Task: estimate the SCAN result for Nb₂MoO₈ (space group No. 35) ((001)-plane biaxial strain: +3%, cell clamped out of plane).
Answer: hole effective mass m_h* harmonically averaged over directions 2.387 mₑ

Task: estimate the GGA-PBEsol result for Ca₃Fe₂CuO₈ (space group No. 47).
Answer: volume 11 A^3/atom

Task: estimate the optB86b-vdW result for Pd₂MnGa (space group No. 225) (pressurized to 5 GPa).
Answer: N(E) within ~0.2 eV of E_F 0.490 states/eV per atom, average v_F 6.294 10⁵ m/s, electron spin polarization in an energy window around E_F -21.82 % and largest on-site spin moment 3.698 μ_B

Task: estimate the HISS result for C10H8N6 (space group P21) (at 1.5 GPa).
Answer: calculated band gap E_g 5.2 eV

Task: estimate the r²SCAN result for La3In2Ga (space group P-3m1) (+0.8% biaxial strain in the (11-20) plane).
Answer: N(E) within ~0.2 eV of E_F 0.466 states/eV per atom, strain energy per atom 1.288 meV/atom and mean in-plane stress σ_∥ (positive = tensile) 0.843 GPa

Task: estimate the MACE-MPA-0 (machine-learned potential) result for TaHf₂Cr₄Mo (space group No. 47).
Answer: B_0 148 GPa

Q: What does SevenNet-0 (machine-learned potential) give for In₃Se₃S (space group No. 166)?
A: The C44 is 6.87 GPa, the VRH Poisson's ratio is 0.415, the longitudinal wave velocity of the polycrystalline aggregate is 3.394 km s⁻¹, the polycrystalline shear wave velocity is 1.291 km s⁻¹ and the Debye temperature from elastic constants is 144.0 K.

Q: What does HSE give for Ti2SnPtS8 (space group P3m1)?
A: The average electron effective mass is 0.86 mₑ.

Task: estimate the HSEsol result for NiAg₅In₄ (space group No. 12) (under biaxial strain of -1.2% in the (001) plane).
Answer: N(E) within ~0.2 eV of E_F 0.334 states/eV per atom, strain energy per atom 2.011 meV/atom and mean in-plane stress σ_∥ (positive = tensile) -1.427 GPa

Q: What does r²SCAN give for Au₆InGe (space group No. 139)?
A: The cell length a is 5.129 Å, the cell parameter along the c axis is 11.23 Å, the crystal density is 15.39 g/cm^3 and the ⟨d_NN⟩ is 2.796 Å.

Task: estimate the r²SCAN result for CdZn₄S₂Se₃ (space group No. 119).
Answer: volume 23 A^3/atom

Q: What does GGA-PBEsol give for Fe₂PbSi (space group No. 123)?
A: The crystal density is 9.743 g/cm^3, the ⟨d_NN⟩ is 2.516 Å, the cell length a is 2.983 Å, the cell parameter along the c axis is 6.648 Å and the mean bond length between the Pb site and its 14 nearest neighbours is 3.050 Å.

Task: estimate the HSE result for LaAgGa (space group No. 194).
Answer: volume 24 A^3/atom

Q: What does HISS+SOC give for Y₄Pt₃Ga (space group No. 25) (under biaxial strain of +2% in the (001) plane)?
A: The N(E) within ~0.2 eV of E_F is 0.501 states/eV per atom, the strain energy per atom is 6.450 meV/atom and the mean in-plane stress σ_∥ (positive = tensile) is 2.149 GPa.

Task: estimate the HSE result for In₂Al₄As₅P (space group No. 156).
Answer: formation energy -0.5 eV per atom

Task: estimate the r²SCAN result for Sr₄Au₃Sb (space group No. 139).
Answer: C33 72.19 GPa, C44 18.53 GPa, VRH Poisson's ratio 0.294, longitudinal wave velocity of the polycrystalline aggregate 3.006 km s⁻¹, polycrystalline shear wave velocity 1.624 km s⁻¹ and Debye temperature from elastic constants 175.3 K

Task: estimate the AM05 result for layered perovskite K₂NiF₄ (remark: not the ground state).
Answer: largest on-site spin moment 1.670 μ_B
Measurements on it find an ordered moment of 2 μB (K2NiF4 type, for Ni).

Q: What does PET-OMat-S (machine-learned potential) give for MgZn₂O₃ (space group No. 119) (under biaxial strain of +2% in the (110) plane)?
A: The strain energy per atom is 3.414 meV/atom and the mean in-plane stress σ_∥ (positive = tensile) is 2.158 GPa.

Task: estimate the vdW-DF result for In₅AlP₆ (space group No. 6).
Answer: average electron effective mass 0.09 mₑ

Q: What does r²SCAN give for RbLiH₂Br₂Cl₂ (space group No. 5) (C2 ordering, 67% unlike pairs)?
A: The volume is 25 A^3/atom.

Q: What does PET-OMat-S (machine-learned potential) give for BaMgCdGa2 (space group F222)?
A: The lowest optical phonon frequency at Γ (imaginary shown as negative) is 55.96 cm-1.

Task: estimate the r²SCAN result for Lu₃ScGe₄ (space group No. 8).
Answer: volume 20 A^3/atom

Q: What does GGA-PBEsol give for TaTi₃C₂Ge₂ (space group No. 25) (+1.6% axial strain along [001] at fixed cross-section)?
A: The spectral reflectance at 589 nm is 49.08 %, the n(589 nm) is 3.839, the k (589 nm) is 2.597, the n(193 nm) is 1.512 and the k (193 nm) is 2.553.

Task: estimate the HSE result for Ge2Bi2S2Te3 (space group R3m) (-0.8% biaxial strain in the (0001) plane).
Answer: calculated band gap E_g 0.7 eV

Q: What does LDA give for Heusler TiCo₂Sn (space group No. 225) (under biaxial strain of +3% in the (110) plane) (remark: doubtful)?
A: The volume is 14 A^3/atom.
In the lab, unstrained TiCo2Sn (Fm-3m) shows a volume of 13.91 Å³/atom (diffraction).

Q: What does GGA-PBEsol give for TiV₄Mo (space group No. 216)?
A: The lowest optical phonon frequency at Γ (imaginary shown as negative) is 169.2 cm-1.

Q: What does r2SCAN+D3(BJ) give for 1T-TiS₂ (applied [11̄00]–[112̄0] shear of +4.5%)?
A: The N(E) within ~0.2 eV of E_F is 0.073 states/eV per atom, the strain energy per atom is 7.592 meV/atom and the tangential stress is 2.812 GPa.

Q: What does r²SCAN give for ZrPt₂In (space group No. 131) (remark: doubtful: the k-mesh, or the interpolation on it, may be too coarse)?
A: The cell length a is 6.682 Å and the cell parameter along the c axis is 6.614 Å.

Task: estimate the DD-RSH-CAM+SOC result for C₈H₇IO₂Ru (space group No. 2).
Answer: calculated band gap E_g 5.1 eV

Q: What does GGA-PBEsol give for Sc2Pt2Al (space group Immm) (on the lattice of Sc2Co2Al)?
A: The N(E) within ~0.2 eV of E_F is 0.724 states/eV per atom, the VRH shear modulus G is 59.97 GPa, the Young's modulus (Voigt–Reuss–Hill average) is 166.9 GPa, the VRH Poisson's ratio is 0.392, the longitudinal wave velocity of the polycrystalline aggregate is 5.537 km s⁻¹ and the polycrystalline shear wave velocity is 2.338 km s⁻¹.

Task: estimate the r²SCAN result for K₂CdSnI₆ (space group No. 146) (under biaxial strain of +1% in the (0001) plane).
Answer: calculated minimum vertical band gap 1.948 eV

Q: What does SevenNet-0 (machine-learned potential) give for TaNiAgAl (space group No. 216)?
A: The formation energy is 0.0 eV per atom.